DFT results

Crystal, Symmetry, Case, Method, Result, measured
Sc2CBr2, #164, -, diffusion Monte Carlo on cohesion (with LDA's fixed nodes), diffusion Monte Carlo cohesive energy 5.10 eV per atom, -
RuCrSr2O6, #148, transition: Curie, "r2SCAN fit to orders, mean field", mean-field Curie temperature from energy mapping 1029 K, -
Ca2SiB2O7, #4, -, "a learned potential, on a structure that the potential relaxed and DFT didn't", "MLIP-relaxed volume (no DFT relaxation) 10.01 Å³/atom; formation energy from a machine-learning potential on its own relaxed structure without DFT relaxation -3.183 eV per atom; energy relative to competing phases from a machine-learning potential, on a geometry optimized with the potential but not with DFT 35 meV per atom", Ca2SiB2O7 (P-421m): volume 10.19 Å³/atom (diffraction)
CuTlSe, #63, -, r2SCAN+rVV10, density ρ 7.45 g cm⁻³; E_coh per atom 3.26 eV per atom, -
Rh2La2Te, #194, -, r2SCAN meta-GGA, V/N 27.2 Å³/atom, -
In3HgPt2Y3, #189, -, r2SCAN meta-GGA, shear modulus of elasticity 41 GPa; Young's modulus 108 GPa, -
monoclinic LiBO2, -, no spin, r2SCAN meta-GGA, V/N 9.2 Å³/atom, LiBO2 (P21/c): volume 9.26 Å³/atom (diffraction)
AlLiSi3O8, #81, -, r2SCAN meta-GGA, ΔEf -2.98 eV per atom, -
SOCl2·H2O, #4, -, r2SCAN meta-GGA, ΔEf -0.80 eV per atom, -
Sb2TeSe2, #166, -, r2SCAN+D4, V/N 29.3 Å³/atom, Sb2TeSe2 (R3m): volume 28.79 Å³/atom (diffraction)
Pt3BrCl5, #1, -, HSE06 hybrid DFT, calculated band gap Eg 2.25 eV, -
LaTe3, #63, -, optB86b-vdW, net magnetization 0.00 μB per atom, -
NaTcO5As, #33, -, r2SCAN meta-GGA, net magnetization 0.00 μB per atom, -
SrSiF6, #225, -, DD-r2SCANH with spin-orbit coupling, calculated band gap Eg 14.04 eV, -
Al2NaF7, #63, -, r2SCAN meta-GGA, density ρ 2.98 g cm⁻³; energy relative to competing phases 7 meV per atom; E_coh per atom 5.15 eV per atom, -
Be4CoB, #216, -, DFT (PBE), density ρ 3.93 g cm⁻³; energy relative to competing phases 234 meV per atom; E_coh per atom 4.31 eV per atom; D(EF) 0.10 per eV per atom, -
NbAl2LaSr2O9, #164, -, r2SCAN meta-GGA, density ρ 5.82 g cm⁻³; energy relative to competing phases 22 meV per atom; E_coh per atom 6.49 eV per atom, -
GaAg2BaS4, #121, -, r2SCAN+rVV10, net magnetization 0.00 μB per atom, -
CdLaCsTe3, #63, -, DFT (PBE), calculated smallest direct gap 1.73 eV, -
AgCs2AsBr6, #99, -, r2SCAN+rVV10, V/N 32.6 Å³/atom, -
full-Heusler Pd2LiSi, -, compare: mixture, PBE against the same mixture, PBE energy relative to the mixture of competing phases -30 meV per atom, -
Ba4K2S5, #164, -, r2SCAN+rVV10, ΔEf -2.09 eV per atom, -
TlCoS2, R-3m, -, DFT (PBE), ΔEf -0.33 eV per atom, -
InAgS2, #166, -, r2SCAN+rVV10, density ρ 6.07 g cm⁻³; energy relative to competing phases 5 meV per atom; E_coh per atom 3.54 eV per atom, "InAgS2 (chalcopyrite, I-42d): density 5 g/cm³ (low-temperature form)"
MgKAs, #129, -, HSE06 hybrid DFT, V/N 26.9 Å³/atom, -
Rh4MgAs2, #136, -, r2SCAN meta-GGA, net magnetization 0.00 μB per atom, -
Tl4Pd3Cs3, #166, -, r2SCAN meta-GGA, ΔEf -0.05 eV per atom, -
MgSn2F6, Pnnm, -, r2SCAN meta-GGA, V/N 16.2 Å³/atom, -
ZrCoGaAl4, Pmm2, -, r2SCAN meta-GGA, density ρ 4.90 g cm⁻³; energy relative to competing phases 21 meV per atom; E_coh per atom 4.43 eV per atom; D(EF) 0.30 per eV per atom, -
VTiLa2O6, #148, -, HSE06 hybrid DFT, "maximum local moment m_max 2.06 μ_B; saturation magnetisation μ_0M_s 0.00 T; lowest energy among non-FM spin configurations, referenced to FM -17 meV per magnetic atom", -
NdNaS2, #166, -, r2SCAN meta-GGA, ΔEf -2.08 eV per atom, -
Pd3NaO4, #223, -, r2SCAN meta-GGA, ΔEf -0.89 eV per atom, -